First-principles data

Within DFT-PBEsol, rock-salt BaSe [Fm-3m] (-0.75% biaxial strain in the (001) plane) is found to have an atomic volume of 35 Å³ per atom. In the lab, unstrained BaSe (Fm-3m) shows a volume of 35.94 Å³/atom (diffraction).